Computed values

Task: estimate the DFT-r2SCAN result for C3 Ga3 Sc1 (space group No. 187).
Answer: formation energy 0.5 eV/atom

Q: What does DFT-PBEsol give for Al1 Ba2 O6 Ta1 (space group No. 123)?
A: The calculated smallest valence-to-conduction band gap at the same k-point is 1.256 eV.

Q: What does AM05 give for Ga1 P1 (space group No. 194) (remark: doubtful: it includes the strain energy of another functional's geometry)?
A: The formation energy is 0.0 eV/atom.
Measurements on Ga1 P1 (F-43m) find a formation enthalpy of -103.8 kJ/mol, or -0.5379 eV/atom (from red phosphorus).

Q: What does PBE0 give for Bi1 K2 Sb1 Te4 (space group No. 12) (on the lattice of Tl2BiSbTe4)?
A: The calculated smallest valence-to-conduction band gap at the same k-point is 2.339 eV.

Q: What does rigid-ion Morse (force field) give for MgZn5O6 (space group R3) (+3% biaxial strain in the (10-10) plane, other dimensions held)?
A: The strain-induced change in total energy is 18.67 meV/atom and the average in-plane normal stress (+ tensile, − compressive) is 7.993 GPa.

Task: estimate the DFT-PBE result for Al2 O6 Sc1 Y1 (space group No. 155).
Answer: electron effective mass m* 3.15 mₑ

Task: estimate the GFN1-xTB (tight binding) result for C1 Ge2 Si1 (space group No. 8) (+3% uniaxial strain along [001]).
Answer: density of states within about 0.2 eV of the Fermi energy 0.073 states/eV per atom, strain-induced change in total energy 7.376 meV/atom and uniaxial stress σ (positive in tension) 4.387 GPa

Task: estimate the MACE-MPA-0 (machine-learned potential) result for Mg1 O2 Zn1 (space group No. 166).
Answer: G_Hill 76.31 GPa, modulus of elasticity (Hill average) 197.6 GPa and energy per atom referenced to the Pmc21 structure 42.30 meV/atom

Task: estimate the DFT-PBE result for wurtzite SiC (-1.5% biaxial strain in the (0001) plane).
Answer: volume per atom 10 Å³/atom
Experiment gives unstrained SiC (P63mc) a volume of 10.34 Å³/atom (diffraction).

Task: estimate the DFT (LDA) result for N3 Nb1 Ta1 Zr1 (space group No. 15) (+0.5% uniaxial strain along [001]).
Answer: density of states within about 0.4 eV of the Fermi energy 0.334 states/eV per atom, strain-induced change in total energy 0.326 meV/atom and uniaxial stress σ (positive in tension) 1.743 GPa

Q: What does GFN1-xTB (tight binding) give for Ga2Al2SbAs3 (space group Fmm2) (+5.4% shear strain between [001] and [010])?
A: The strain-induced change in total energy is 6.926 meV/atom and the shear stress σs is 1.800 GPa.

Task: estimate the DFT-PBEsol result for Ca1 Ce1 Co1 O4 (space group No. 39).
Answer: maximum local spin moment 0.594 μB

Q: What does MACE-MPA-0 (machine-learned potential) give for vacancy-ordered double perovskite Rb₂TiCl₆ (space group No. 225)?
A: The volume per atom is 30 Å³/atom.
As measured, it has a volume of 27.13 Å³/atom (diffraction).

Q: What does DFT-PBEsol give for Mg1 O5 Zn4 (space group No. 8) (+1% biaxial strain in the (100) plane)?
A: The strain-induced change in total energy is 1.270 meV/atom and the average in-plane normal stress (+ tensile, − compressive) is 1.852 GPa.

Task: estimate the PBE+D3(BJ) result for Mo1 S2 Se2 W1 (space group No. 156) (-1.2% biaxial strain in the (0001) plane).
Answer: out-of-plane strain ε⊥ for the (0001) orientation 0.424 %

Task: estimate the RPBE result for In2Ga2AlP5 (space group R3m) (remark: doubtful: it includes the strain energy of another functional's geometry).
Answer: formation energy -0.3 eV/atom

Q: What does PET-OMAD-S (machine-learned potential) give for In4GaAs2Sb3 (space group Cm) (-0.75% biaxial strain in the (100) plane)?
A: The strain-induced change in total energy is 0.880 meV/atom and the average in-plane normal stress (+ tensile, − compressive) is -0.626 GPa.

Task: estimate the PBEsol0 result for wurtzite ZnS (space group P63mc).
Answer: calculated energy band gap 4.0 eV
Experiment gives it a band gap of 3.91 eV (2H, 2 K, gap at Gamma).

Task: estimate the GW (G0W0 from PBE) result for Br2 Cs1 I1 Pb1 (space group No. 123) (+1.6% biaxial strain in the (100) plane).
Answer: calculated energy band gap 2.1 eV

Q: What does DFT-PBE give for Ge1 In2 O7 Sn1 (space group No. 8)?
A: The volume per atom is 14 Å³/atom.

Q: What does DFT-PBEsol give for Rb3Ge3Br2ClI6 (space group Cm) (+1.5% biaxial strain in the (001) plane)?
A: The electron effective mass m* is 0.10 mₑ.

Q: What does DFT-PBE give for O2 Si1 (space group No. 181) (+4.5% biaxial strain in the (0001) plane)?
A: The calculated energy band gap is 5.3 eV.
When unstrained O2 Si1 (phase not stated) is measured, the band gap is 9.0 eV (300 K).

Task: estimate the DFT (LDA) result for C1 S2 Ti2 (space group No. 139) (at 4 GPa).
Answer: volume per atom 15 Å³/atom

Q: What does DFT-PBE give for ZrTaSi2 (space group Cmmm) (remark: doubtful)?
A: The density of states within about 0.2 eV of the Fermi energy is 0.471 states/eV per atom.